First-principles data

compound, symmetry, system, lab value, functional, remark, highest phonon wavenumber at q = 0 (without LO–TO splitting) [1/cm]
scheelite-type zirconium orthosilicate, -, biaxially strained by +1.6% in the (001) plane, "unstrained ZrSiO4 (I41/a): highest zone-centre phonon 887 cm⁻¹ (298 K, Raman)", DFT (PBEsol), without LO-TO splitting, 839
CdHgS₄Zn₂, P4̄2m, [110]–[001] shear strain: +3.6%, -, Stillinger-Weber (force field), without LO-TO splitting, 450
Br₄Cl₂TeTl₂, I4/m, -, -, PET-OMat-S (machine-learned potential), without LO-TO splitting, 246
Ga2SeS, R3m, -1% uniaxial strain along [1-100], "unstrained GaSe0.5S0.5 (alloy, layered hexagonal, P63/mmc): highest zone-centre phonon 340 cm⁻¹ (Raman spectroscopy)", rVV10, without LO-TO splitting, 326
B₂CIr₂La, I4/mmm, -, -, HSE06 hybrid DFT, without LO-TO splitting, 1198
SrMgNI, P-3m1, -, -, DFT (PBEsol), without LO-TO splitting, 462
AuPdSnZr, F4̄3m, -, -, r2SCAN meta-GGA, without LO-TO splitting, 141
Cu7Si, Fm-3m, -, -, r2SCAN meta-GGA, without LO-TO splitting, 286